First-principles data

W₆PtAl [No. 200], +0.5% biaxial strain in the (001) plane; EAM (force field); volume 17 Å³/atom
FeCo9 [P-6m2], +3% uniaxial strain along [1-100]; SevenNet-0 (machine-learned potential); volume 11 Å³/atom
Cs₄ZnCl₆ [No. 229], at 4.5 GPa; GGA-PBEsol; volume 32 Å³/atom
In₄GaP₅ [No. 44], -3.6% uniaxial strain along [001]; r²SCAN; volume 24 Å³/atom
InGaS₂ [No. 187], +1.5% biaxial strain in the (0001) plane; optB88-vdW; volume 25 Å³/atom
SiO2 [P6222], +1% biaxial strain in the (0001) plane; PBE+D3(BJ); volume 14 Å³/atom; vs observed: unstrained SiO2 (P6222): volume = 13.23 Å³/atom (diffraction)
tausonite (SrTiO₃), -1.2% uniaxial strain along [111]; GGA-PBEsol; volume 12 Å³/atom; vs observed: unstrained SrTiO3 (Pm-3m): volume = 11.85 Å³/atom (diffraction)
rock-salt LuS [No. 225], -3% biaxial strain in the (110) plane; PET-OMat-S (machine-learned potential); volume 19 Å³/atom; vs observed: unstrained LuS (Fm-3m): volume = 19.21 Å³/atom (diffraction)